Calculated properties

Crystal & Space group & System & Functional & Remark & Result & expt. \\
\hline
Sr$_{2}$HfSnO$_{6}$ & P4/mmm, no. 123 & at p = 2 GPa & PET-MAD-S 1.6 (machine-learned potential) & - & atomic volume 13.5 Å³/atom & - \\
MoH$_{6}$ & Im-3m, no. 229 & - & rev-vdW-DF2 & doubtful & mean density of states in a window of roughly ±0.2 eV centred on E$_{F}$ 0.268 states/eV per atom & - \\
Ca$_{2}$SrTi$_{3}$O$_{9}$ & Amm2, no. 38 & -1.5% [100] uniaxial strain & PBEsol & - & hole eff. mass (directional harmonic avg.) 1.217 mₑ; E(ε) − E(0) 2.202 meV per atom; longitudinal stress in uniaxial tension (+) or compression (−) -3.905 GPa & - \\
Zn$_{3}$InGaO$_{6}$ & R3m, no. 160 & at p = 5 GPa & PBE & - & atomic volume 11.8 Å³/atom & - \\
γ-CuBr & F-43m, no. 216 & +1% [111] uniaxial strain & PBEsol & without LO-TO splitting & ω$_{max}$(Γ) 148 cm^-1 & unstrained CuBr (F-43m): highest zone-centre phonon = 135 cm⁻¹ (77 K, inelastic neutron scattering) \\
K$_{4}$SbTaO$_{6}$ & P3, no. 143 & -4.5% [0001] uniaxial strain & r²SCAN & - & atomic volume 16.5 Å³/atom & - \\
Au$_{2}$AgInSn$_{4}$ & Pmn2$_{1}$, no. 31 & at p = 0.5 GPa & PBEsol+SOC & - & mean density of states in a window of roughly ±0.4 eV centred on E$_{F}$ 0.430 states/eV per atom & - \\
CoAgGa & P3m1, no. 156 & spin-restricted & PBE & - & atomic volume 14.7 Å³/atom & - \\
TiSiO$_{4}$ & C222$_{1}$, no. 20 & lattice parameters set to GeSiO$_{4}$ values & PBE & doubtful & Ti-site bond length averaged over the 4 nearest neighbours 1.816 angstrom & - \\
La$_{2}$Mn$_{3}$AuSi$_{4}$ & P-4m2, no. 115 & (001) biaxial strain, ε = +1.5% & PBEsol & - & calculated electronic band gap 0.00 eV & - \\
NbP & I4$_{1}$md, no. 109 & - & r²SCAN & without LO-TO splitting & ω$_{max}$(Γ) 389 cm^-1 & highest zone-centre phonon = 391 cm⁻¹ (single crystal, Raman at room temperature) \\
AlNbO4 & P-4m2 & at 4 GPa & GW (G0W0@PBE) & - & calculated minimum direct band gap 3.524 eV & - \\
TaW & Cmmm & +3% uniaxial strain along [100] & r²SCAN & - & softest optical mode frequency at q = 0 (negative if unstable) 143.3 cm^-1 & - \\
Mo3ReS4Se4 & #6 & under biaxial strain of +1.2% in the (001) plane & r2SCAN+D3(BJ) & - & longest Mo–neighbour distance in the first coordination sphere 2.575 angstrom; strain perpendicular to the (001) plane -0.689 % & - \\
HfTaSe$_{4}$ & - & 2D sheet & r²SCAN & doubtful: it includes the strain energy of another functional's geometry & formation energy per atom -1.17 eV atom⁻¹ & - \\
Pt$_{2}$Ru$_{2}$GeSi$_{3}$ & Pm, no. 6 & (001) biaxial strain, ε = +3% & rSCAN & doubtful & mean density of states in a window of roughly ±0.2 eV centred on E$_{F}$ 0.138 states/eV per atom & - \\
Mg4SnSiO8 & C2/m & - & PBE & - & formation energy per atom -2.46 eV atom⁻¹ & - \\
BSb & P-6m2, no. 187 & - & LDA & - & atomic volume 21.6 Å³/atom & - \\
Nb$_{2}$WMo$_{2}$ & I4/mmm, no. 139 & -4.5% [100] uniaxial strain & PBE & - & mean density of states in a window of roughly ±0.2 eV centred on E$_{F}$ 0.543 states/eV per atom; E(ε) − E(0) 39.23 meV per atom; longitudinal stress in uniaxial tension (+) or compression (−) -17.05 GPa & - \\
La$_{4}$HfTi$_{3}$O$_{14}$ & R-3m, no. 166 & (0001) biaxial strain, ε = -2.4% & PBE & - & hole eff. mass (directional harmonic avg.) 0.669 mₑ; E(ε) − E(0) 16.48 meV per atom; mean biaxial stress (tension positive) -8.295 GPa & - \\
TiNiSi & P-62m & - & PET-OMat-S (machine-learned potential) & - & shear modulus (VRH average) 87.25 GPa; Hill-averaged Young's modulus 222.7 GPa; elastic stiffness c11 265.8 GPa; elastic stiffness c12 96.96 GPa; elastic stiffness c13 133.4 GPa; elastic stiffness c33 233.3 GPa & - \\
GaS & - & 2D sheet & HSE06@PBE & - & calculated electronic band gap 3.36 eV & - \\
InGa3Al2N6 & Cm & -1% uniaxial strain along [010] & rSCAN & - & conduction-band effective mass 0.22 mₑ & - \\
La$_{2}$Co$_{3}$Cu$_{3}$ & Pmmm, no. 47 & (001) biaxial strain, ε = -2.4% & LDA & - & lattice constant a 3.528 angstrom; cell parameter along the b axis 3.773 angstrom; c 8.579 angstrom; mass per unit volume 9.384 g/cm3; nearest-neighbor distance averaged over all atoms 2.592 angstrom; shortest Co–neighbor distance in the first coordination shell 2.583 angstrom & - \\
WTaSe$_{2}$Te$_{2}$ & P3m1, no. 156 & - & optB88-vdW & doubtful: it includes the strain energy of another functional's geometry & formation energy per atom -0.35 eV atom⁻¹ & - \\
BaPbSn$_{2}$O$_{6}$ & P4/mmm, no. 123 & - & r2SCAN0 & - & calculated electronic band gap 3.96 eV & - \\
Pd$_{3}$P & I-4, no. 82 & - & PET-OMat-S (machine-learned potential) & - & elastic stiffness c11 147.4 GPa; elastic stiffness c12 194.2 GPa; elastic stiffness c13 140.5 GPa; elastic stiffness c33 201.7 GPa; elastic stiffness c44 27.17 GPa & - \\
Nb$_{2}$Mo$_{2}$S$_{7}$Se & P3m1, no. 156 & - & PBE+D3(BJ) & - & atomic volume 18.2 Å³/atom & - \\
KTl$_{2}$NiF$_{6}$ & C2/m, no. 12 & - & PBE+U & - & lattice constant a 10.54 angstrom; cell parameter along the b axis 6.090 angstrom; c 6.718 angstrom; β (conventional cell) 121.5 degrees & - \\
KYCo$_{2}$O$_{6}$ & P4/mmm, no. 123 & - & PBEsol & - & formation energy per atom -1.68 eV atom⁻¹ & - \\
spinel ZnGa$_{2}$O$_{4}$ & - & - & PBE & - & calculated electronic band gap 2.34 eV & - \\
La2V2O9 & C2/m & at 5 GPa & PBEsol & - & longest La–neighbour distance in the first coordination sphere 2.605 angstrom; relative volume variation -3.424 % & - \\